Calculations on triclinic FeGeO6H6 (P1) with PBE+D3 (remark: D3 may have made this false; in the model cell's axes, which needn't be the real crystal's) yield an elastic stiffness c11 of 165 GPa, an elastic stiffness c12 of 40.5 GPa, an elastic stiffness c13 of 42.4 GPa, an elastic stiffness c33 of 177 GPa, an elastic stiffness c44 of 38.8 GPa and an elastic stiffness c66 of 42.6 GPa.

With SCAN, we obtain for orthorhombic titanium(III) oxybromide (TiOBr) (Pmmn) a unit-cell parameter a of 3.502 Å, a length of lattice vector b of 3.764 Å and a lattice parameter c of 8.772 Å. As measured, TiOBr (Pmmn) has a = 3.485 Å (short in-plane axis, on the paper's own axes).

With G0W0 and the Bethe-Salpeter equation, for the lowest exciton, which may be dark or indirect, we obtain for wurtzite aluminium nitride (on the r2SCAN structure) a calculated optical gap E_opt of 6.14 eV. Experiment gives it a band gap of 6.2 eV (adamantine, 300 K).

With rev-vdW-DF2, we obtain for tetragonal SnVRh2 (I4/mmm) a formation energy per atom of -0.40 eV/atom.

With BLYP, we obtain for ferroelectric lithium metaniobate an elastic stiffness c33 of 206 GPa, an elastic stiffness c44 of 43.1 GPa and an elastic stiffness c66 of 58.5 GPa. Measurements on it find a C33 of 242 GPa (single crystal, 298 K), a C44 of 60.2 GPa and a C66 of 75 GPa (single crystal, constant electric field).

With r²SCAN-L, we obtain for orthorhombic CZSiS (Cu2ZnSiS4) (Pmn21) a unit-cell parameter a of 7.318 Å, a length of lattice vector b of 6.427 Å and a lattice parameter c of 6.134 Å. When Cu2ZnSiS4 (Pmn21) is measured, a = 7.437, b = 6.4, c = 6.139 Å (single crystal, 296 K, single-crystal X-ray diffraction, on the paper's own axes).

With DFT-HSE06, we obtain for orthorhombic monocalcium gallate (CaGa2O4) (Pna21) an atomic volume of 13.2 A^3/atom. Experimentally, CaGa2O4 (Pna21) has a volume of 12.69 Å³/atom (diffraction).

Calculations on orthorhombic Sn2SrSe4 (Fdd2) with AM05 (remark: it relaxed far from the starting structure) yield a formation energy per atom of -0.82 eV/atom.

Calculations on Rb3Sb2Br9 (P-3m1) with DFT-r2SCAN yield a unit-cell parameter a of 7.869 Å and a lattice parameter c of 9.703 Å. Experimentally, it has a = 7.939, c = 9.718 Å (diffraction).

With DD-RSH-CAM with spin-orbit coupling, we obtain for hexagonal trisodium antimonide (on the r2SCAN+rVV10 structure) a calculated energy gap of 1.18 eV. As measured, Na3Sb (P63/mmc) has a band gap of 1.1 eV (hexagonal, Na3As type, n-type).

With BLYP, we obtain for RTA (RTA) a formation energy per atom of -2.18 eV/atom.

With DFT (LDA), we obtain for Nb2CAs MAX phase (P63/mmc) (remark: without LO-TO splitting) a highest optical phonon frequency at Γ of 637 cm-1.

Calculations on orthorhombic potassium monoferrite (KFeO2) (Pbca) with optB88-vdW yield a formation energy per atom of -1.76 eV/atom. As measured, it has a formation enthalpy of -691 kJ/mol, or -1.79 eV/atom (298 K, thermochemical tables).

With DFT (LDA), we obtain for rock-salt KCl (Fm-3m) a bulk modulus B of 24 GPa. Experiment gives KCl (Fm-3m) a bulk modulus of 18 GPa (298 K).

With r²SCAN+D4, we obtain for VAu2 (Cmcm) an atomic volume of 16.5 A^3/atom. Experiment gives it a volume of 15.93 Å³/atom (diffraction).

Calculations on 2H-gallium monosulfide with LAK yield a bulk modulus B of 44 GPa. Measurements on it find a bulk modulus of 37 GPa.

Calculations on Ni3Sn-type InSc3 with r²SCANh yield a formation energy per atom of -0.39 eV/atom.

With SCAN, we obtain for rock-salt calcium monoselenide (Fm-3m) an aggregate shear modulus of 36.4 GPa, a polycrystalline elastic modulus E of 88.7 GPa, an isotropic transverse contraction ratio of 0.220, an elastic stiffness c11 of 118 GPa, an elastic stiffness c12 of 20.1 GPa and an elastic stiffness c13 of 20.1 GPa.

With vdW-DF2, we obtain for rock-salt TiN (Fm-3m) an elastic stiffness c33 of 493 GPa, an elastic stiffness c44 of 152 GPa and an elastic stiffness c66 of 152 GPa. Experiment gives it a C44 of 170 GPa (cubic).

Calculations on C15 ytterbium dialuminide with DFT-HSE06 yield an atomic volume of 21.1 A^3/atom.

With AM05, we obtain for hexagonal W5B21 (P63/m) a unit-cell parameter a of 8.953 Å and a lattice parameter c of 6.289 Å.

Calculations on monoclinic yttrium trichloride (YCl3) (C2/m) with B3LYP (remark: it relaxed far from the starting structure) yield a calculated energy gap of 6.85 eV.

With r²SCANh, we obtain for thortveitite-type dimanganese diphosphate (C2/m) a formation energy per atom of -2.43 eV/atom.

Calculations on monoclinic Ti3Nd2BaO10 (P21/m) with PBE0 (remark: it relaxed far from the starting structure) yield a high-frequency dielectric constant of 4.46.